Simulation summary

Sb2PS2 (space group C2/m) / HSE06+D3(BJ) / m<sub>h</sub>* (harmonic average over directions): 0.341 m0
Sc3Pd2Ga3Si (space group P-62m) / r2SCAN / E<sub>f</sub>: -0.78 eV atom⁻¹
RbZnAs (space group P6<sub>3</sub>/mmc) / PET-OMat-S (machine-learned potential) (remark: without LO-TO splitting) / highest-frequency Γ mode without LO–TO splitting: 218 cm⁻¹
Li<sub>2</sub>SnSe<sub>3</sub> (space group Imm2) / SevenNet-0 (machine-learned potential) / softest optical mode frequency at q = 0 (negative if unstable): 51.92 cm⁻¹
CsCu<sub>2</sub>F<sub>3</sub> (space group Immm) / HSE06 / theoretical lowest direct bandgap: 2.499 eV / m<sub>h</sub>* (harmonic average over directions): 4.356 m0 / modulus of rigidity (Hill average): 6.75 GPa / modulus of elasticity (Hill average): 18.75 GPa / Poisson's ratio (Voigt–Reuss–Hill average): 0.389 / polycrystalline P-wave velocity: 2.751 km/s
YZrIn (space group P63/mmc), on the lattice of ScZrIn / WC / average DOS within approximately ±0.2 eV of the Fermi level: 1.326 states/eV per atom
TaTi<sub>3</sub>Au<sub>2</sub> (space group Amm2) / HSE06 / softest optical mode frequency at q = 0 (negative if unstable): 49.87 cm⁻¹
cubic antiperovskite Li<sub>3</sub>SeF / PBEsol+D3 / atomic volume: 12.0 A^3/atom
OsSi<sub>4</sub>P<sub>4</sub> (space group P1), -1.5% uniaxial strain along [010] / PBEsol / elastic strain energy: 2.507 meV per atom / longitudinal stress in uniaxial tension (+) or compression (−): -3.189 GPa
W<sub>2</sub>RhCu (space group I4/mmm) / HSE06 / theoretical VBM–CBM gap: 0.00 eV
Hf<sub>2</sub>NbAlC<sub>4</sub> (space group Pmmm) / HSE06 / average DOS within approximately ±0.2 eV of the Fermi level: 0.097 states/eV per atom
Na<sub>2</sub>In<sub>2</sub>OSe<sub>3</sub> (space group C2), on the lattice of Na2Ga2OSe3 / MACE-MPA-0+D3(BJ) (machine-learned potential) / softest optical mode frequency at q = 0 (negative if unstable): 46.91 cm⁻¹
BaSbSi (space group P-6m2) / PBEsol / softest optical mode frequency at q = 0 (negative if unstable): 78.62 cm⁻¹
ZnGa2GeN4 (space group I-42m) / r2SCAN / a-axis lattice constant: 4.531 Å / c: 8.880 Å / density: 6.075 g/cm³ / average nearest-neighbour interatomic distance: 1.909 Å / shortest center-to-vertex distance in the N coordination polyhedron: 1.867 Å / longest N–neighbour distance in the first coordination sphere: 2.035 Å
Ga<sub>3</sub>PAsSb (space group C222) / r2SCAN / a-axis lattice constant: 5.750 Å / b: 17.25 Å / c: 5.751 Å / density: 5.085 g/cm³ / average nearest-neighbour interatomic distance: 2.456 Å
TaMo<sub>2</sub>S<sub>5</sub>Se (space group P3m1) / r2SCAN+SOC / average DOS within approximately ±0.2 eV of the Fermi level: 0.261 states/eV per atom
HfTa<sub>3</sub>Ga<sub>4</sub>Sb<sub>4</sub> (space group I4mm) / PET-MAD-S 1.6 (machine-learned potential) / compression modulus: 105 GPa
SrAl<sub>2</sub>Te<sub>4</sub> (space group I422), -0.75% biaxial strain in the (001) plane / HSE06 / theoretical VBM–CBM gap: 2.21 eV
Na<sub>2</sub>Bi<sub>2</sub>O<sub>2</sub>SSe (space group P4mm) / PBEsol / electron band mass: 0.24 m0
MoVSi<sub>2</sub> (space group P2/m) / TM / average DOS within approximately ±0.2 eV of the Fermi level: 0.701 states/eV per atom / Fermi velocity averaged over the Fermi surface: 5.064 10⁵ m/s
ordered Sn<sub>0.75</sub>Ge<sub>0.25</sub>O<sub>2</sub> (space group P-4m2), +2% biaxial strain in the (110) plane, other dimensions held / r2SCAN / average nearest-neighbour interatomic distance: 2.004 Å / shortest center-to-vertex distance in the Sn coordination polyhedron: 2.059 Å / longest Sn–neighbour distance in the first coordination sphere: 2.120 Å
Ta<sub>2</sub>PtAl<sub>3</sub> (space group P3m1) / RPA@r2SCAN / E<sub>f</sub>: -0.26 eV atom⁻¹
Al<sub>3</sub>AsSb<sub>2</sub> (space group I-4m2), +1.5% uniaxial strain along [001] / PBEsol / theoretical lowest direct bandgap: 0.844 eV
AlGa<sub>2</sub>PAs<sub>2</sub> (space group I-4m2) / r2SCAN / m<sub>h</sub>* (harmonic average over directions): 0.206 m0
SrPt<sub>3</sub>O<sub>6</sub> (space group Cmmm) / PBEsol / Debye temperature from elastic constants: 344.4 K
ScCuCo<sub>2</sub>C (space group P4/mmm) / PBEsol+DMFT / max. long-lived d moment (PM state): 0.262 μB / maximum equal-time d-shell moment: 1.431 μB / mass enhancement m*/m: 1.399
Mg<sub>2</sub>LaAs<sub>2</sub> (space group P-3m1) / AM05 / softest optical mode frequency at q = 0 (negative if unstable): 118.0 cm⁻¹
ZnPbAsSb (space group Cc) / r2SCAN / average Pb-site bond length (4 nearest neighbors): 2.825 Å
Al5C3N (space group P63mc), +3% biaxial strain in the (10-10) plane, other dimensions held / PBEsol (remark: without LO-TO splitting) / highest-frequency Γ mode without LO–TO splitting: 793 cm⁻¹; vs measured: unstrained Al5C3N (P63mc): highest zone-centre phonon 855 cm⁻¹ (powder, Raman backscattering)
KGaO<sub>2</sub> (space group I-42d) / LDA / E<sub>f</sub>: -2.06 eV atom⁻¹
VNi2Al (space group Fm-3m) / OFR2 / R at 589 nm: 53.57 % / index of refraction at 589 nm: 5.008 / imaginary part of the refractive index at 589 nm: 2.655 / index of refraction at 193 nm: 1.774 / imaginary part of the refractive index at 193 nm: 1.907
B2 CoGa (space group Pm-3m), +3% biaxial strain in the (111) plane, other dimensions held / WC / average DOS within approximately ±0.2 eV of the Fermi level: 0.775 states/eV per atom / Fermi velocity averaged over the Fermi surface: 2.507 10⁵ m/s